First-principles data

When Mg2PN3 in Cmc21 is calculated with SevenNet-0 (machine-learned potential), the mean atomic volume is 11.0 Å3/atom. Measurements on Mg2PN3 (Cmc21) find a volume of 10.87 Å³/atom (diffraction).
We ran EAM (force field) on FeNi2 in P-3m1 and found that its mean atomic volume is 11.1 Å3/atom.
We ran PET-OMat-S (machine-learned potential) on Cs2CaMgSb2 in P-4m2 and found that its enthalpy of formation is -0.70 eV atom⁻¹.
When Ge2AsP in Aem2 (2 + 2 superlattice) is calculated with LDA, the mean atomic volume is 18.8 Å3/atom.
We ran r2SCAN on Ca2Pt2Cd in Immm and found that its mean atomic volume is 22.3 Å3/atom.
We ran HSE06 on In2Ga2P2AsSb in C2 (3/3 superlattice) and found that its theoretical energy band gap is 1.01 eV.
When ordered Ta0.5Nb0.5Mo3 in P4/mmm (1/1 superlattice) is calculated with PBEsol, the density of states N(E) averaged over approximately E_F ± 0.4 eV is 0.520 states/eV per atom.
When In2SeS in P4/mmm (1 + 1 superlattice) is calculated with MACE-MPA-0 (machine-learned potential), the G_Hill is 16.15 GPa, the E_VRH is 40.61 GPa, the ν (Hill average) is 0.257, the polycrystalline P-wave velocity is 2.930 km s⁻¹, the transverse elastic wave velocity in the polycrystal is 1.675 km s⁻¹ and the θ_D from the mean sound velocity is 190.6 K.